Simulation summary

HSE12 predicts that a thin (11-20)-oriented layer of Li₂TlAsI₆ (film thickness ~11 Å, plane indexed on the ordered lattice, Cl replacing the outermost I atoms) (remark: doubtful: a label or description may not fit the structure that was computed) has an ionisation energy of 6.7 eV.
DFT (PBEsol) predicts that LaScPt2Zn (I-4m2) has a DOS within ~0.2 eV of EF of 0.700 states/eV per atom.
r2SCAN+SOC predicts that Ru₃PtAl₄ (Pmmm) has a DOS within ~0.4 eV of EF of 0.499 states/eV per atom.
BLYP predicts that a thin (11-20)-oriented layer of CuIrS₂ (film thickness ~14 Å, plane indexed on the ordered lattice, Rh replacing the outermost Ir atoms) has an ionisation energy of 4.9 eV.
GW (G0W0 from r2SCAN) gives an In_{Ag} center in orthorhombic AgCNS (Pnnm) (sublattice concentration 1/8) a computed widest DOS gap near the Fermi level EF of 4.050 eV and a computed HOMO-LUMO gap of 4.050 eV. In experiments on AgCNS (C2/c), the band gap is 3.4 eV (powder, nanostructure, diffuse reflectance).
r2SCAN+rVV10 gives BaV₂F₁₂ (P1) a computed bandgap of 3.5 eV.
hybrid DFT (HSE06) predicts that a V_{O}⁰ center in PbB₂ZrO₆ (R-3) (30-site supercell) has a computed widest DOS gap near the Fermi level EF of 3.086 eV and a computed HOMO-LUMO gap of 3.086 eV.
DFT (r2SCAN) predicts that a Sc_{Nb} center (site 4 of 4) in Nb₁₅Rh (Pm-3m) (sublattice concentration 1/30) has a DOS within ~0.4 eV of EF of 1.126 states/eV per atom.
hybrid DFT (HSE06) predicts that a sheet of In4Se3S (remark: doubtful) has an ionisation energy of 6.6 eV.
DFT (PBEsol) gives the (100) surface of KSr2RuO5 (Immm) (7.7 Å film) (remark: not the ground state) a maximum spin magnetic moment on a single atom of 1.521 μ_B.
DFT (r2SCAN) gives a thin (001)-oriented layer of Ca₂In₂Bi₃ (t_film ≈ 10 Å, surface ∥ parent {0001}_hex, Tl replacing the outermost In) an E_vac − EF of 3.9 eV.
DFT (PBEsol) gives MnFe2Co3 (Cmmm) a net magnetization of 2.0 μB/atom.
hybrid DFT (HSE06) predicts that Ti substituting for Zr (site 2 of 2) in Hf2Zr3CrN6 (P-3m1) (1 in 9) has a net spin magnetization integrated over the cell of 5.423 μ_B and a maximum spin magnetic moment on a single atom of 2.211 μ_B.
DFT (r2SCAN) predicts that the ordered Hg₀.₂Zn₀.₈S₀.₆Se₀.₄ (100) surface (Imm2) (film thickness 3.9 Å) has an electron affinity (EA) of 3.6 eV.
DFT (r2SCAN) predicts that the BaSr₈Ca₄ (100) surface (I4/m) (film thickness 22.1 Å) has an E_vac − EF of 2.6 eV.
hybrid DFT (HSE06) predicts that a P_{Sb} center (5-fold site) in Sr₂Ir₄SnSb₃ (C222) (sublattice concentration 1/9) (remark: doubtful: it includes the strain energy of another functional's geometry) has a ΔE_sub of -0.2 eV.
PET-OMat-S (machine-learned potential) predicts that a V_{Sc}⁰ center (5-fold site) in Sc₅Fe₂Cu (Fmmm) (32-atom supercell, referenced to the pure elements) has an E_form of 2.0 eV.
DFT (LDA) gives a Rh_{Co} center in C15 NbCo₂ (sublattice concentration 1/16) (remark: doubtful: it includes the strain energy of another functional's geometry) a ΔE_sub of 0.1 eV.
hybrid DFT (HSE06) gives ordered Cs₀.₅K₀.₅NaTe₀.₇₅Se₀.₂₅ (Pm) a crystallographic density Dx of 3.386 g/cm³, a nearest-neighbor distance averaged over all atoms of 3.256 Å, a lattice parameter a of 9.851 Å, a length of lattice vector b of 5.102 Å, a unit cell dimension c of 9.880 Å and a cell angle beta (conventional cell) of 117.5 degrees.
DFT (r2SCAN) gives the Pt₃Au₂Cu₄ (001) surface (C2/m) (film thickness 15.6 Å) a DOS within ~0.2 eV of EF of 0.465 states/eV per atom.
rVV10 gives TaAs (Cmcm) (remark: doubtful: it includes the strain energy of another functional's geometry) a formation enthalpy of -0.3 eV atom⁻¹.
DFT (PBEsol) gives TiTa₂VC₃ (R3m) (remark: doubtful: the average over energy may be far from the value at the Fermi level itself, and can even change the other way) a DOS within ~0.4 eV of EF of 0.542 states/eV per atom.
DFT (LDA) gives the RbBeCl₃ (010) surface (Cmc2₁) (film thickness 6.9 Å) an ionisation energy of 6.7 eV.
DFT (PBEsol) predicts that Sb substituting for Ir in B2 IrAl (Pm-3m) (1 in 16) has a DOS within ~0.4 eV of EF of 0.355 states/eV per atom.